compound & symmetry & system & method & remark & result & measured \\
\hline
Ni2SiS4 & Fd-3m & - & r²SCAN & - & net magnetic moment μ 0.00 μB per atom & - \\
MnMo$_{3}$(110) surface & Pm$\bar{3}$n & - & r²SCAN & - & specific surface energy 2.91 J/m^2 & - \\
AlNi$_{6}$Si & P4/mmm & - & the RPA on formation and cohesion (on r²SCAN's orbitals) & - & formation energy E$_{f}$ at the RPA level -0.38 eV/atom; E$_{coh}$ (RPA) 4.53 eV/atom & - \\
Sc$_{2}$LaN$_{3}$ & C2/m & - & r²SCAN & - & formation energy from the elements -1.88 eV/atom & - \\
CrMgCuTe$_{3}$ & P3m1 & - & r²SCAN+rVV10 & - & formation energy from the elements -0.49 eV/atom & - \\
PrZn3MnN4 & C2/m & - & r²SCAN & 4f moments left out & largest site-resolved magnetic moment 2.90 Bohr magnetons; magnetization 0.00 T; magnitude of the spin polarization at the Fermi level 0.00 %; magnetic energy difference ΔE = E$_{other}$ − E$_{FM}$ (lowest-energy other order) -243 meV per magnetic atom & - \\
Cr$_{2}$CuS$_{3}$Br & R$\bar{3}$m & - & r²SCAN+rVV10 & - & D$_{calc}$ 4.50 g/cm3; energy above the convex hull of competing phases 22 meV/atom; cohesive energy 4.08 eV/atom & - \\
Au5VO4 & I-4m2 & - & r²SCAN+U & - & D$_{calc}$ 11.85 g/cm3; energy above the convex hull of competing phases 285 meV/atom; N(E$_{F}$) 0.28 per eV per atom & - \\
Bi$_{2}$Rh & P$\bar{1}$ & - & r²SCAN+rVV10 & - & modulus of rigidity (G) 20 GPa; E 53 GPa & - \\
RuZnAg$_{2}$O$_{4}$ & C2/m & - & r²SCAN & - & V/N 12.7 Å3/atom & - \\
Zn$_{3}$WAs$_{4}$ & Pmn2$_{1}$ & - & r²SCAN+rVV10 & - & formation energy from the elements 0.03 eV/atom & - \\
Ca$_{3}$SiSe$_{5}$ & Pbcm & - & r²SCAN & - & calculated smallest valence-to-conduction band separation at the same k-point 1.03 eV & - \\
InSb & C2/m & - & r²SCAN+rVV10 & - & V/N 35.4 Å3/atom & InSb (F-43m): volume = 34.12 Å³/atom (diffraction) \\
PAt$_{3}$O$_{4}$ & P2/c & - & r²SCAN+rVV10 & without spin-orbit coupling & calculated E$_{g}$ 0.57 eV & - \\
orthorhombic gallium ferrite & - & - & HSE & - & largest site-resolved magnetic moment 3.92 Bohr magnetons; magnetization 0.00 T; magnetic energy difference ΔE = E$_{other}$ − E$_{FM}$ (lowest-energy other order) -155 meV per magnetic atom & ordered moment = 3.9 μB (Pc2_1n, for Fe, Fe1 site), saturation moment per atom = 0.09 μB (orthorhombic Pc2_1n, ceramic, 5 K, vibrating sample magnetometry) \\
FeLaNaO$_{4}$ & P4/nmm & - & r²SCAN+U & the magnetic order is undecided & net magnetic moment μ 0.57 μB per atom & - \\
MoMgO & P4/nmm & - & r²SCAN & - & net magnetic moment μ 0.00 μB per atom & - \\
Fe$_{3}$VScLu(010) surface & Cmc2$_{1}$ & - & r²SCAN & - & specific surface energy 1.83 J/m^2 & - \\
AlGaBN$_{3}$ & P1 & - & PET-MAD, harmonic, on a structure that the potential relaxed and DFT didn't & - & lowest zone-center optical phonon frequency (MLIP, imaginary shown as negative) 17 cm-1; MLIP highest zone-center phonon frequency without the non-analytical correction 1523 cm-1; lowest phonon frequency at cell-doubling wavevectors from a machine-learning potential (negative if imaginary) 6 cm-1; imaginary soft-mode frequency from an ML potential (most negative value, 0 if none) 0 cm-1; highest phonon wavenumber calculated with a machine-learning force field 1525 cm-1; average vibrational frequency calculated with a machine-learned force field 590 cm-1 & - \\
TcNaPO$_{5}$ & P321 & - & HSE & - & largest site-resolved magnetic moment 1.40 Bohr magnetons; magnetization 0.00 T; magnetic energy difference ΔE = E$_{other}$ − E$_{FM}$ (lowest-energy other order) -327 meV per magnetic atom & - \\
ZrPtY$_{2}$O$_{6}$ & C2/m & - & r²SCAN & - & net magnetic moment μ 0.00 μB per atom & - \\
InFeO$_{3}$ & R3m & - & HSE & - & V/N 11.7 Å3/atom & InFeO3 (P63/mmc): volume = 11.67 Å³/atom (296 K, diffraction) \\
BaCu2S2 & I4/mmm & (114) surface & r²SCAN & - & specific surface energy 0.52 J/m^2 & - \\
La$_{2}$Sr$_{2}$O$_{5}$ & Cmce & - & HSE & - & V/N 15.9 Å3/atom & - \\